{"compound": "LiBiHfZrO₆", "space_group": "I-4", "method": "HSE06@PBE", "computed band gap E_g [eV]": 3.50}
{"compound": "In2AsP", "space_group": "P3m1", "method": "PBEsol", "computed band gap E_g [eV]": 0.00}
{"compound": "PbTiO₂S", "space_group": "Pmm2", "system": "P = 6 GPa", "method": "LAK", "computed band gap E_g [eV]": 1.23}
{"compound": "ScAlSiO", "space_group": "R-3m", "method": "HSE06", "computed band gap E_g [eV]": 0.00}
{"compound": "Fe3CoB4", "space_group": "Pm", "system": "-1.5% biaxial strain in the (001) plane", "method": "PBE", "computed band gap E_g [eV]": 0.00}
{"compound": "PbSiGe₂", "space_group": "P3m1", "system": "uniaxial strain ε = -1.5% along [11-20]", "method": "PBEsol", "computed band gap E_g [eV]": 0.00}
{"compound": "hexagonal RbMgF3", "space_group": "P63/mmc", "system": "-1.2% biaxial strain in the (0001) plane", "method": "PBE0@PBE", "computed band gap E_g [eV]": 10.18}
{"compound": "CaGa₅", "space_group": "F-43m", "system": "P = 1 GPa", "method": "LDA", "computed band gap E_g [eV]": 0.00}
{"compound": "Sr2SnFeO6", "space_group": "Fm-3m", "method": "AM05", "computed band gap E_g [eV]": 0.00}
{"compound": "willemite-II Si₃N₄", "method": "LDA", "computed band gap E_g [eV]": 3.89, "measured": "Si3N4 (amorphous): band gap = 5.0 eV (298 K)"}
{"compound": "WP₂", "space_group": "C2/m", "method": "PBE", "computed band gap E_g [eV]": 0.00, "measured": "WP2 (Cmc21): band gap = 0 eV (a metal, no gap)"}
{"compound": "Y₂O₃", "space_group": "R-3c", "system": "P = 2 GPa", "method": "mBJ", "computed band gap E_g [eV]": 6.18, "measured": "Y2O3 (Ia-3) at ambient pressure: band gap = 5.6 eV (approximate value)"}